Simulation summary

compound; space group; measured; method; V/N [Å³ per atom]
Sr₇Na₂O₈; R-3m; -; r2SCAN+rVV10; 16.4
Zn₂La₂O₂Te₂Se; I-4m2; -; r2SCAN meta-GGA; 23.6
CdMg₄TeSe₄; Imm2; -; r2SCAN+rVV10; 27.7
MoGeSi; P4/mmm; -; r2SCAN meta-GGA; 14.2
Ta₂Sc₃S₁₀; P-1; -; r2SCAN+D4; 21.6
LaPd4B; Pnma; -; r2SCAN meta-GGA; 16.6
BeSrF₄; I4₁/a; -; r2SCAN meta-GGA; 12.2
CaV2O6; I4/mmm; -; r2SCAN+rVV10; 12.2
InOs₃Sc₄; P4/mmm; -; r2SCAN meta-GGA; 17.6
Sc2HfN; P3m1; -; r2SCAN meta-GGA; 17.4
TlGaO2(OH)2; P21/c; -; HSE06+D3; 9.6
BeGd₂SiO₆; R-3; -; r2SCAN meta-GGA; 9.5
Sc₆BiSe₄; Cmcm; -; r2SCAN meta-GGA; 21.7
CoFeSi₂; P2₁/m; -; r2SCAN meta-GGA; 11.7
K₃B₉C₁₉N₄; R3m; -; r2SCAN meta-GGA; 12.4
NbAg₃O₄; C2/c; -; r2SCAN meta-GGA; 13.9
TlPt3O4; Fm-3m; -; r2SCAN meta-GGA; 14.2
TlSbF₆; R-3; -; r2SCAN meta-GGA; 16.1
AlHg₃AsSF₄; P3m1; -; r2SCAN+rVV10; 18.7
AlMnTi; P3m1; -; r2SCAN meta-GGA; 15.2
ThCs₂O₃; Cmcm; -; r2SCAN+rVV10; 24.7
Ti₄Cu₃SrO₁₂; Im-3; -; HSE06 hybrid DFT; 10.2
Sr₇Mn₆O₂₀; Amm2; -; r2SCAN meta-GGA; 12.7
AcCu2Si2; I4/mmm; -; r2SCAN meta-GGA; 18.1
Ti₇Al₁₆PdO₄₀; Pmm2; -; HSE06 hybrid DFT; 10.1
YBi2O4Cl; P4/mmm; volume 16.46 Å³/atom (diffraction); r2SCAN+U; 16.7
SrZr2N3; P63mc; -; r2SCAN meta-GGA; 13.7
Zn₈Pd₂₄RhY₆Ba₆; R3m; -; r2SCAN meta-GGA; 20.1
LaLuTeO6; P212121; -; r2SCAN meta-GGA; 14.0
ThSc₈Si₂S₉; C2/m; -; r2SCAN meta-GGA; 21.1
Ba₃Sn₂B₃O₉Br; C222₁; -; r2SCAN+rVV10; 16.4
YSbSe₂; R-3m; -; r2SCAN+rVV10; 28.4